DFT results

When K2TlCl3 (P4/mmm) is calculated with r²SCAN+rVV10, the net magnetic moment μ is 0.00 μ_B/atom.
When Li8SiO6 (Cm) is calculated with HSE06, the theoretical Eg^dir is 6.29 eV, the density is 2.17 g/cc and the energy above the convex hull of competing phases is 43 meV/atom.
We ran r²SCAN+rVV10 with independent particles and r²SCAN+rVV10's gap, at long wavelengths on cubic vacancy-ordered double perovskite Rb2TeI6 and found that its long-wavelength birefringence in the independent-particle approximation is 0.000 and its long-wavelength refractive index (IPA) is 2.63.
When CsLi2TlBr4 (P-4m2) is calculated with r2SCAN, the average volume per atom is 30.5 A^3/atom.
We ran r2SCAN on Tm3CuGeS7 (P63) (no spin) and found that its formation energy per atom is -1.65 eV/atom.
When KNaB2O4 (R32) is calculated with PBEsol, of the electrons alone, at long wavelengths, the refr. index is 1.569 and the Δn is 0.122.
In the lab, BaAl2O4 (P63) shows a density of 3.99 g/cm³. When BaAl2O4 (Cm) is calculated with PBEsol, the density is 3.86 g/cc.
When CaAuAl (Pnma) is calculated with r2SCAN, the solar-weighted absorptance of a planar surface is 37 %, the Q_LSP (−ε′/ε″) at 300 nm is 0.30, the reflectance R at λ = 300 nm is 38 %, the light transmittance τv of a layer of thickness 10 nm under daylight illumination is 31 % and the difference in %R between polarizations (λ = 300 nm) is 10 points.
Experiment gives LiPtGa2 (Fm-3m) a volume of 13.87 Å³/atom (diffraction). We ran RPBE on LiPtGa2 (Fm-3m) (compare: mixture) and found that its RPBE equilibrium volume is 15.12 A^3/atom and its RPBE formation energy is -0.594 eV/atom.
We ran r²SCAN+rVV10 with independent particles and HSE06's gap, at 589 nm on BaS2 (I4/mcm) and found that its optical birefringence at λ = 589 nm (provided ħω is below the direct bandgap) is 0.197 and its real part of the refractive index at 589 nm (provided the direct gap exceeds the photon energy) is 2.34.
When Ca4MgGe2N6 (Fddd) is calculated with r2SCAN, the formation energy per atom is -0.88 eV/atom.
As measured, KBiS2 (R-3m) has a band gap of 1.55 eV (powder, diffuse reflectance). We ran G0W0 with spin-orbit coupling on KBiS2 (P21/c) and found that its theoretical electronic band gap is 2.02 eV.
When Ba2Ca2Sb2Te (P212121) is calculated with r²SCAN+rVV10, the formation energy per atom is -1.46 eV/atom.
We ran r²SCAN+rVV10 on TlBSe3 (Cc) and found that its net magnetic moment μ is 0.00 μ_B/atom.
When LaAu2In2 (I4/mmm) is calculated with r2SCAN, the density is 10.53 g/cc, the energy above the convex hull of competing phases is -9 meV/atom, the crystal binding energy relative to isolated atoms is 3.82 eV/atom and the Fermi-level density of states is 0.49 per eV per atom.
When Na2SiO3 (Cmc21) (temperature: 300) is calculated with Boltzmann equation in PET-MAD (on a structure that the potential relaxed and DFT didn't), the average κL at 300 K (MLIP, BTE) is 5.30 W/(m K), the lattice thermal conductivity along the most conductive direction at 300 K from the Boltzmann transport equation with a machine-learned potential is 7.20 W/(m K), the lowest directional lattice thermal conductivity at 300 K from the Boltzmann transport equation with a machine-learning interatomic potential is 3.90 W/(m K), the anisotropy factor κ_lat(max)/κ_lat(min) at T = 300 K from the BTE with MLIP force constants is 1.84, the average isotopically pure lattice thermal conductivity at 300 K (BTE, machine-learning potential) is 5.30 W/(m K) and the phonon ⟨Γ/ω⟩ at 300 K (MLIP, BTE) is 2.9 %.
When LiTlO (Pmmn) is calculated with rev-vdW-DF2, the average volume per atom is 16.9 A^3/atom.
When W2Re2Al11 (P-1) is calculated with r2SCAN, the formation energy per atom is -0.27 eV/atom.
We ran HSE06 on Cs2HgPdCl6 (I4/mmm) and found that its theoretical electronic band gap is 2.15 eV.
When MgTeCl6 (R3) (gap: G0W0, wavelength: 226, thickness: 500) is calculated with r²SCAN+rVV10 with independent particles and G0W0's gap, where absorption reaches 1 per μm (remark: by direct transitions alone, 0.06 eV above the indirect gap), the photon energy at which the absorption coefficient reaches 1 μm⁻¹ is 5.02 eV.
When BaPdPtO4 (Pnma) is calculated with r2SCAN, the formation energy per atom is -1.37 eV/atom.
We ran r2SCAN on AgVS2 (P-6m2) and found that its formation energy per atom is -0.81 eV/atom.
We ran r²SCAN+rVV10 on BaSrSb3 (Imm2) and found that its density is 5.75 g/cc, its energy above the convex hull of competing phases is 43 meV/atom, its crystal binding energy relative to isolated atoms is 3.48 eV/atom and its Fermi-level density of states is 0.40 per eV per atom.
We ran r²SCAN+rVV10 on CsAuBrCl2 (I4/mmm) and found that its density is 5.20 g/cc, its energy above the convex hull of competing phases is 15 meV/atom and its crystal binding energy relative to isolated atoms is 2.95 eV/atom.